Simulation summary

3C-SiC (F-43m), -0.8% uniaxial strain along [110] / MACE-MPA-0 (machine-learned potential) / average volume per atom: 10.5 A^3/atom [experiment: unstrained SiC (F-43m): volume = 10.35 Å³/atom (diffraction)]
zinc-blende BN, uniaxial strain ∥ [110]: -1.2% / TPSS / average volume per atom: 5.9 A^3/atom [experiment: unstrained BN (F-43m): volume = 5.91 Å³/atom (diffraction)]
Nb2RuC (P63/mmc) / MACE-MPA-0 (machine-learned potential) / average volume per atom: 14.1 A^3/atom
rhombohedral CaCN2 (R-3m) / SevenNet-0 (machine-learned potential) / average volume per atom: 14.9 A^3/atom [experiment: volume = 14.54 Å³/atom (diffraction)]
B1 KI / DFT-r2SCAN / average volume per atom: 44.7 A^3/atom [experiment: volume = 44.09 Å³/atom (diffraction)]
hexagonal LaAg3B2 (P6/mmm) / PET-MAD-S 1.6 (machine-learned potential) / average volume per atom: 15.9 A^3/atom
rhombohedral Al4C3 (R-3m), -1% biaxial strain in the (0001) plane / MACE-MPA-0 (machine-learned potential) / average volume per atom: 11.5 A^3/atom [experiment: unstrained Al4C3 (R-3m): volume = 11.42 Å³/atom (diffraction)]
hexagonal Nb3ZrN4 (P-6m2) / DFT-PBEsol / average volume per atom: 10.7 A^3/atom
tetragonal NiAl5 (P4/mmm) / EAM (force field) / average volume per atom: 15.8 A^3/atom
monoclinic Mg3Sb2 (C2/m) / DFT-PBEsol / average volume per atom: 25.8 A^3/atom [experiment: Mg3Sb2 (P-3m1): volume = 26.18 Å³/atom (diffraction)]
hcp Re (P63/mmc) / PBE+rVV10L / average volume per atom: 14.9 A^3/atom [experiment: volume = 14.71 Å³/atom (diffraction)]
InN / DFT-PBE / average volume per atom: 16.1 A^3/atom [experiment: volume = 15.39 Å³/atom (diffraction)]
wurtzite GaN (P63mc), at 8 GPa / DFT (LDA) / average volume per atom: 10.8 A^3/atom [experiment: GaN (P63mc) at ambient pressure: volume = 11.52 Å³/atom (diffraction)]
rock-salt BaS (Fm-3m) / DFT-PBEsol / average volume per atom: 32.0 A^3/atom [experiment: volume = 32.58 Å³/atom (diffraction)]
ZnSe / LAK / average volume per atom: 23.8 A^3/atom [experiment: volume = 22.55 Å³/atom (diffraction)]
tetragonal In2GaPAs2 (I-4m2) / DFT (LDA) / average volume per atom: 24.6 A^3/atom